crystal	space group	case	method	remark	result	observed
Mo$_{3}$HfSSe$_{5}$Te$_{2}$	Pm	-	rVV10	-	DOS within ~0.4 eV of E$_{F}$ 0.376 states/eV per atom; ΔH$_{mix}$ relative to Mo$_{4}$SSe$_{5}$Te$_{2}$ (Pm) and Hf$_{4}$SSe$_{5}$Te$_{2}$ (Pm) 42.04 meV atom⁻¹	-
SnTaNbS4O2	Cm	-	SevenNet-0 (machine-learned potential)	-	E$_{form}$ -1.34 eV/atom	-
AlZn$_{3}$La	I4mm	-	MACE-MPA-0 (machine-learned potential)	without LO-TO splitting	highest-frequency Γ mode without LO–TO splitting 263 cm⁻¹	-
VHfTaC3	P-3m1	-	TM	doubtful: it includes the strain energy of another functional's geometry	E$_{form}$ -0.75 eV/atom	-
ordered Cd$_{0.8}$Hg$_{0.2}$S$_{0.8}$Te$_{0.2}$	Imm2	-	DD-r2SCANH+SOC	-	computed bandgap energy 1.21 eV	-
K2TiF4Cl2	C2/m	-	DFT-LDA	-	average volume per atom 17.2 A^3/atom	-
ordered InP$_{0.2}$As$_{0.4}$Sb$_{0.4}$	Imm2	shear strain of +3.6% between the [100] and [001] directions	r2SCAN meta-GGA	-	mean distance to the closest neighbouring atom 2.646 Å; minimum first-shell distance around In 2.573 Å; distance from In to its farthest first-shell neighbor 2.829 Å	-
Ga$_{2}$VNb$_{3}$C$_{2}$	P3m1	-	GGA-PBEsol	-	computed bandgap energy 0.00 eV	-
ordered Hf$_{0.25}$Ti$_{0.25}$Zr$_{0.5}$S$_{1.5}$Se$_{0.5}$	Cm	-	rVV10	-	harmonic average of the effective mass of holes over crystal directions 0.632 m0; Hill-averaged shear modulus G$_{H}$ 22.50 GPa; Young's modulus (Voigt–Reuss–Hill average) 56.45 GPa; highest Γ-point phonon frequency of the simulation cell 320.0 cm⁻¹; Poisson's ratio (Voigt–Reuss–Hill average) 0.255	-
IrSnF$_{6}$	R$\bar{3}$	-	GGA-PBEsol	-	elastic tensor component C$_{44}$ 27.85 GPa; Poisson's ratio (Voigt–Reuss–Hill average) 0.203; polycrystalline P-wave velocity 2.433 km/s; polycrystalline transverse sound velocity 1.485 km/s; Debye temperature (elastic) 198.0 K	-
Zn$_{4}$Cd$_{2}$Se$_{3}$Te$_{3}$	P3m1	-	GGA-PBEsol	-	Hill-averaged shear modulus G$_{H}$ 20.28 GPa; Young's modulus (Voigt–Reuss–Hill average) 53.79 GPa; elastic tensor component C$_{11}$ 81.33 GPa; elastic tensor component C$_{12}$ 36.97 GPa; elastic tensor component C$_{13}$ 33.61 GPa; elastic tensor component C$_{33}$ 94.15 GPa	-
ordered LiAlSe0.5S1.5	C2	-	r2SCAN meta-GGA	-	computed bandgap energy 3.84 eV	-
ZnHg$_{2}$Mg$_{3}$S$_{6}$	P3m1	at the lattice parameters of Cd$_{3}$Hg$_{2}$ZnS$_{6}$	PET-OMAD-S (machine-learned potential)	without LO-TO splitting	highest-frequency Γ mode without LO–TO splitting 366 cm⁻¹	-
Heusler SnCo$_{2}$Sc	-	-	DFT-LDA	-	magnetic moment 0.26 μB per atom	saturation moment per atom = 0.255 μB (at 4.2 or 5 K)
ordered In$_{0.5}$Ga$_{0.25}$Al$_{0.25}$Sb	P$\bar{4}$m2	-	BEEF-vdW	-	incompressibility 39 GPa	-
AlAu$_{3}$	Imm2	-	GGA-PBEsol	-	lowest zone-centre optic mode frequency (negative when imaginary) 43.71 cm⁻¹	-
anatase-type tin(IV) oxide	-	-	PET-OMat-S (machine-learned potential)	-	highest Γ-point phonon frequency of the simulation cell 698.8 cm⁻¹	-
AlInScHf	I4/mmm	-	HSE06 hybrid DFT	-	elastic tensor component C$_{33}$ 141.8 GPa; elastic tensor component C$_{44}$ 68.34 GPa; Poisson's ratio (Voigt–Reuss–Hill average) 0.283; polycrystalline P-wave velocity 4.533 km/s; polycrystalline transverse sound velocity 2.495 km/s; Debye temperature (elastic) 302.9 K	-
GeSbSe3	R-3	-	HSE12s	-	computed bandgap energy 0.60 eV	-
IrNaS$_{2}$	P$\bar{3}$m1	-	GGA-PBEsol	-	effective mass of electrons 0.37 m0	-
ordered LuTa$_{0.5}$Nb$_{0.5}$Se$_{4}$	C2	-	GGA-PBEsol	-	polycrystalline P-wave velocity 3.841 km/s; polycrystalline transverse sound velocity 2.003 km/s; Debye temperature (elastic) 233.8 K	-
sodium cadmium orthophosphate	I$\bar{4}$	(100)-plane biaxial strain: -1.5%	DD-RSH-CAM	-	computed bandgap energy 7.85 eV	-
zinc-blende HgSe	F-43m	-	r2SCAN meta-GGA	-	average volume per atom 29.7 A^3/atom	volume = 27.98 Å³/atom (diffraction)
LiYPtSn	F-43m	-	DFT-LDA	-	lowest zone-centre optic mode frequency (negative when imaginary) 122.2 cm⁻¹	-
Ni$_{2}$AlCo$_{2}$	C2/m	-	GGA-PBEsol	-	DOS within ~0.2 eV of E$_{F}$ 1.095 states/eV per atom; spin polarization near E$_{F}$ -56.01 %; Hill-averaged shear modulus G$_{H}$ 87.84 GPa; Young's modulus (Voigt–Reuss–Hill average) 230.4 GPa; largest atomic spin magnetic moment 1.328 Bohr magnetons; Poisson's ratio (Voigt–Reuss–Hill average) 0.312	-
PbPtCd$_{2}$Sr	I4mm	at the lattice parameters of SrMg$_{2}$PtPb	HSE06 hybrid DFT	without LO-TO splitting	highest-frequency Γ mode without LO–TO splitting 151 cm⁻¹	-
Pd5Ge	C2/m	-	BEEF-vdW	-	DOS within ~0.2 eV of E$_{F}$ 0.628 states/eV per atom	-
ZnRbSb	P$\bar{6}$m2	-	HSE06 hybrid DFT	-	average volume per atom 34.4 A^3/atom	-
Pd$_{2}$Ta$_{3}$	I4/mmm	-	r2SCAN meta-GGA	without LO-TO splitting	highest-frequency Γ mode without LO–TO splitting 186 cm⁻¹	-
Cs2NaInH6	Fm-3m	at 1.5 GPa	GGA-PBEsol	-	average volume per atom 15.8 A^3/atom	-
Ni$_{2}$PtFe$_{3}$	Cmmm	-	HSE06 hybrid DFT	-	magnetic moment 1.87 μB per atom	-
Pb$_{4}$At$_{5}$I$_{3}$	Cm	-	rVV10	-	Hill-averaged shear modulus G$_{H}$ 7.11 GPa; Young's modulus (Voigt–Reuss–Hill average) 18.72 GPa; highest Γ-point phonon frequency of the simulation cell 112.5 cm⁻¹; ΔH$_{mix}$ relative to PbAt$_{2}$ (P63mc) and PbI$_{2}$ (P63mc) 0.630 meV atom⁻¹; Poisson's ratio (Voigt–Reuss–Hill average) 0.317; harmonic average of the effective mass of holes over crystal directions 0.476 m0	-